Computed values

compound	symmetry	system	theory	aggregate compressional wave velocity VP [km/s]	S-wave velocity of the polycrystalline material [km/s]	Debye temperature ΘD from the average sound velocity [K]	measured
cadmium scandium oxide (CdSc₂O₄)	Fd3̄m	-	MACE-MPA-0+D3(BJ) (machine-learned potential)	6.607	3.239	460.3	-
HfC	P63/mmc	started as NiAs type	PBE	5.734	3.356	468.4	HfC (NaCl type, Fm-3m): Debye temperature = 461 K (298 K, diffraction, X-ray Debye-Waller factors)
Heusler Co2MnSi	Fm-3m	-	PET-OMat-S (machine-learned potential)	6.720	3.592	534.6	Debye temperature = 520 K (calorimetric, low-temperature specific heat)
B2 RuTi	Pm-3m	-	MACE-MPA-0 (machine-learned potential)	6.580	3.465	472.3	-
C15 SrPd2	Fd-3m	on the lattice of CaPd2	PET-MAD-S 1.6 (machine-learned potential)	4.376	2.120	266.0	-
AsCa₃Ge	Pm3̄m	-	SevenNet-0 (machine-learned potential)	4.421	2.400	247.0	-
PtInGa intermetallic	F4̄3m	-	PET-OMAD-S (machine-learned potential)	3.536	1.417	177.2	-
K₃O₃Sb	I4̄3m	-	SevenNet-l3i5 (machine-learned potential)	3.606	2.029	237.9	-
NbMo	Pm-3m	-	PET-OMat-S (machine-learned potential)	5.551	2.454	321.1	Nb0.5Mo0.5 (alloy, bcc, Im-3m): Debye temperature = 380 K (calorimetric)
ordered Mg₂Sn₀.₅Si₀.₅O₄	F4̄3m	-	MACE-MPA-0 (machine-learned potential)	8.061	4.445	667.0	-
ordered Si₀.₅Ge₀.₅	P6₃/mmc	-	r²SCAN	5.203	2.683	342.2	-
lead selenide (PbSe)	Fm3̄m	at 4 GPa	PBE	3.519	1.917	210.1	PbSe (Fm-3m) at ambient pressure: Debye temperature = 138 K (200 K, calorimetric); PbSe (NaCl type, Fm-3m) at ambient pressure: longitudinal speed of sound = 3220 m/s, transverse speed of sound = 1760 m/s